First-principles data

Q: What does HSE06 give for the (110) facet of rocksalt sodium bromide (4.2 Å thin film)?
A: The calculated band gap Eg is 5.0 eV.
Experimentally, bulk NaBr (rock-salt, Fm-3m) has a band gap of 7.5 eV (approximate).

Q: What does PBE+D3(BJ) give for Mg2Cl3Br in P-6m2 (remark: doubtful: it includes the strain energy of another functional's geometry)?
A: The formation energy from the elements is -1.7 eV per atom.

Q: What does SevenNet-0 (machine-learned potential) give for the (11-20) surface of TiSiC2 in P63mc (4.8 Å film)?
A: The surface energy σ is 2.4 J/m².

Q: What does LAK give for the (010) facet of PbCd4S5 in No. 12 (7.8 Å thin film)?
A: The E_vac − E_VBM is 5.3 eV.

Q: What does rev-vdW-DF2 give for rhombohedral GeSe in R3m?
A: The V/N is 23 Å³ per atom.
Experimentally, GeSe (Pnma) has a volume of 22.91 Å³/atom (diffraction).

Task: estimate the r2SCAN result for the (10-10) facet of Al2GaB3N3P3 in No. 157 (14.3 Å thin film).
Answer: electron affinity (EA) 3.4 eV

Task: estimate the PBEsol result for a free-standing 2D crystal of ordered In0.5Ga0.5Se.
Answer: direction-averaged hole mass mh (harmonic mean) 2.700 mₑ

Task: estimate the r2SCAN result for a neutral Co-on-Mg antisite in MgCoO2 in Pmn21 (32-atom cell, from the pure elements) (remark: not the ground state; doubtful: it includes the strain energy of another functional's geometry).
Answer: formation enthalpy 3.6 eV

Q: What does HSE06 give for AlInO3 in R3c (remark: doubtful: it includes the strain energy of another functional's geometry)?
A: The ΔE_mix vs. R-3c In2O3 and R-3c Al2O3 is 55.03 meV atom⁻¹.

Task: estimate the PBE result for the (110) facet of TiCu in No. 123 (9.3 Å thin film).
Answer: work function φ 3.8 eV

Q: What does optB88-vdW give for SrPtAs in No. 194 (remark: doubtful)?
A: The density of states N(E) averaged over approximately EF ± 0.4 eV is 0.503 states/eV per atom.

Q: What does PBE+D3(BJ) give for a neutral vacancy on the hafnium sublattice in HfSnSe4 in No. 164 (24-atom supercell)?
A: The average outward relaxation of the first-neighbor shell around the defect is -0.059 Å and the displacement d_max of the most displaced host atom is 0.090 Å.

Task: estimate the SevenNet-l3i5 (machine-learned potential) result for a germanium atom occupying a phosphorus lattice site in ordered In0.5Ga0.5P0.5As0.5 in No. 160 (sublattice concentration 1/7).
Answer: substitution energy E_sub 0.9 eV

Q: What does PET-OMat-S (machine-learned potential) give for NiRuSi4 in No. 123 (remark: doubtful: the cell and its end members may not have kept one structure)?
A: The ΔE_mix vs. Fm-3m NiSi2 and Fm-3m RuSi2 is -32.01 meV atom⁻¹.

Task: estimate the r2SCAN result for ordered BiSbTe2.5Se0.5 in No. 8.
Answer: direction-averaged hole mass mh (harmonic mean) 0.297 mₑ

Task: estimate the PBE result for a free-standing 2D crystal of CaFCl.
Answer: calculated width of the largest electronic gap close to EF 3.538 eV and calculated E_gap (HOMO-LUMO) 3.538 eV

Task: estimate the LDA result for the (110) facet of B2 PtAl (13.0 Å thin film).
Answer: density of states N(E) averaged over approximately EF ± 0.2 eV 0.347 states/eV per atom

Q: What does LDA give for a free-standing 2D crystal of ZrAsBr (remark: doubtful)?
A: The electron affinity (EA) is 3.7 eV.

Task: estimate the PBE result for the (001) facet of anti-rutile dititanium nitride (7.5 Å thin film).
Answer: density of states N(E) averaged over approximately EF ± 0.2 eV 0.905 states/eV per atom

Q: What does PBEsol give for HfNbC2 in P-6m2?
A: The V/N is 12 Å³ per atom.

Q: What does PBE0 give for a germanium atom occupying an aluminum lattice site (site 1 of 2) in ScInAl2S6 in No. 146 (sublattice concentration 1/8)?
A: The total spin moment ms of the cell is 1 μ_B and the largest local magnetic moment (spin contribution) is 0.199 μ_B.

Q: What does r2SCAN give for the (110) surface of SnSeS in Imma (10.6 Å film)?
A: The electron affinity (EA) is 5.2 eV.

Q: What does PBE give for a neutral vacancy on the carbon sublattice (next to 3 Nb and 3 Ta) in ordered Ta0.75Nb0.25C in No. 166 (32-atom supercell)?
A: The density of states N(E) averaged over approximately EF ± 0.4 eV is 0.349 states/eV per atom.

Task: estimate the r2SCAN result for the (11-20) facet of cadmium metagermanate (CdGeO3) in No. 167 (7.9 Å thin film).
Answer: nearest-neighbor distance averaged over all atoms 1.928 Å, slab thickness between the outermost nuclei 7.195 Å and minimum atomic pair distance r_min 1.795 Å

Q: What does r2SCAN give for the (100) facet of AuSn2 in No. 61 (10.6 Å thin film)?
A: The work function φ is 4.4 eV.

Q: What does HSE06@PBE give for the (111) facet of cubic strontium fluoride (6.6 Å thin film)?
A: The E_vac − E_VBM is 9.5 eV.
In experiments on SrF2 (Fm-3m), the ionisation energy is 10.96 eV (printed as work function, counted from valence band top).

Task: estimate the PBEsol result for Ga substituting for Sn (site 2 of 3) in Sn3Si7 in R3m (1 in 12) (remark: doubtful).
Answer: substitution energy E_sub -0.2 eV

Q: What does LDA give for the (110) facet of PtNi3 in No. 12 (8.8 Å thin film)?
A: The magnetic moment per atom is 0.6 μ_B/atom.

Task: estimate the r2SCAN result for a neutral vacancy on the barium sublattice (16-fold site) in K2BaSi4 in No. 46 (28-site supercell, all Δμ = 0 relative to the elemental phases).
Answer: formation enthalpy 3.2 eV

Task: estimate the PET-OMat-S+D3(BJ) (machine-learned potential) result for a free-standing 2D crystal of platinum(IV) sulfide (PtS2) in No. 164 (4L).
Answer: cleavage energy Ecl 0.6 J/m²

Q: What does PBE give for ordered Ga0.75Al0.25As in No. 1?
A: The lattice parameter a is 4.075 Å, the unit cell dimension b is 7.052 Å and the unit-cell edge length c is 7.054 Å.

Task: estimate the rVV10 result for the (001) facet of cubic zirconium mononitride (13.8 Å thin film) (remark: doubtful: it includes the strain energy of another functional's geometry).
Answer: surface energy σ 1.6 J/m²